HSE06 gives neutral Cu in an interstitial position in lutetium(III) telluride in R3̄ (Te-rich environment, 30 atoms per supercell) (remark: doubtful: it includes the strain energy of another functional's geometry) a formation energy E_f of 1.14 eV.
HSE06 predicts that a substitutional La impurity at the Hf site in Hf₂Ge in I4/mcm (substitution level 1/16) has a DOS within ~0.4 eV of E_F of 0.357 states/eV per atom.
r2SCAN+rVV10 gives a ZrRb₂Cl₄Br₂(1 0 1) slab in I4/m (17.9 Å slab) a VBM depth below vacuum of 7.06 eV.
PBEsol predicts that SnPt₂Sr₅ in I4/mcm has a formation energy from the elements of -0.69 eV per atom.
HSE06 predicts that ReW₂NbSe₈ in Imm2 has a computed largest gap near E_F of 1.237 eV and a computed energy gap between occupied and unoccupied states of 1.237 eV.
r2SCAN+SOC gives La substituting for Ca in CaC6 in P63/mmc (1 in 8) (remark: doubtful) a substitution energy of -0.38 eV.
PBEsol predicts that H₂V₂O₅ in C2/m has a mean atomic volume of 9.1 Å3/atom.
LDA gives Cs2NaInH6 in Fm-3m a computed largest gap near E_F of 0.870 eV and a computed energy gap between occupied and unoccupied states of 0.870 eV.
r2SCAN gives a substitutional Ta impurity at the Ge site in thortveitite-type indium germanate (substitution level 1/8) a substitution energy of -2.89 eV.
HSE06 gives a substitutional Cd impurity at the Ti site in TiSn₂O₄ in P4₂/mbc (substitution level 1/4) (remark: doubtful: the moment doesn't fit the electron count, so bands are partly filled on this k-mesh) a computed largest gap near E_F of 0.875 eV, a computed energy gap between occupied and unoccupied states of 0.000 eV, a total magnetic moment per cell of 1.499 μ_B and a maximum site-projected spin moment of 0.170 μ_B. When TiSn2O4 (P42/mbc) is measured, the optical gap is 1.5 eV (roughly, the onset of the photovoltage, at an unstated temperature, by surface photovoltage spectroscopy, on a powder).
LDA gives a PdCo₂Sc₃(1 1 0) slab in P4/mmm (8.9 Å slab) a net spin moment of 0.00 μB per atom.
HSE06 predicts that a neutral C vacancy (site 1 of 2) in TaNb2CN2 in P3m1 (48-atom cell, from the pure elements) (remark: doubtful: it includes the strain energy of another functional's geometry) has a formation energy E_f of 1.78 eV.
LDA gives a Rh₃RuHf₄(1 0 0) slab in I4/mmm (6.8 Å slab) a work function Φ of 4.06 eV.
PBEsol gives a neutral Pt-on-Ga antisite (5-fold site) in Ga₃ZnPt₄La₂ in P4̄m2 (supercell size: 30 atoms) a DOS within ~0.4 eV of E_F of 0.571 states/eV per atom.
r2SCAN gives a (110) film of CeC2 (about 10 Å thick, with La for the outermost Ce) a DOS within ~0.2 eV of E_F of 0.800 states/eV per atom.
r2SCAN+rVV10 predicts that Sb substituting for Co in hcp Co in P63/mmc (1 in 36) has a DOS within ~0.4 eV of E_F of 0.820 states/eV per atom, a spin polarization P close to the Fermi level of -65.70 % and a maximum site-projected spin moment of 1.870 μ_B.